CsBH4 (F-43m) / DFT-r2SCAN / cell volume per atom 16.5 Å³/atom
Bi4Pt2RbCs3 (Amm2) / PBE0 / calculated band gap Eg 1.61 eV
GeTe (P21) / r2SCAN+D3(BJ) / cell volume per atom 30.9 Å³/atom [measured: GeTe (Fm-3m): volume = 26.81 Å³/atom (diffraction)]
Ni4Pd (I4/m), (110) slab, 4.0-Å-thick slab / HSE03 (remark: doubtful: it includes the strain energy of another functional's geometry) / surface energy γ 1.72 J/m2
Al4Ga12AsN13P2 (P3m1), middle dopant–dopant configuration / DFT-PBEsol / mean density of states in a window of roughly ±0.4 eV centred on EF 0.044 states/eV per atom
NbRbCl6 (R-3) / sX-LDA / calculated band gap Eg 3.05 eV
MnCaAsH (P4/nmm), (100) slab, 3.8-Å-thick slab / DFT (LDA) (remark: doubtful) / work function 3.62 eV
Cd2Ge2PBiAs2 (C2) / DFT-PBEsol / ρ_calc 6.014 g/cm^3 / average nearest-neighbor distance 2.468 angstrom / lattice parameter along the a axis 12.81 angstrom / cell length b 6.013 angstrom / c-axis length 6.104 angstrom / lattice parameter β (conventional cell) 116.8 degrees
ZnTi2Ge3 (Amm2), (010) slab, 9.1-Å-thick slab / DFT-PBEsol / surface energy γ 2.03 J/m2
AlInScN3 (C2/c), (010) slab, 4.7-Å-thick slab / TM (remark: doubtful: it includes the strain energy of another functional's geometry) / surface energy γ 2.47 J/m2
Ni3PdFe2Mn2 (P4/mmm) / DFT-PBEsol / bulk modulus K 176 GPa
SrS3 (strontium trisulfide) (Aea2), (100) slab, 10.1-Å-thick slab / DFT-PBEsol / electron affinity (EA) 3.51 eV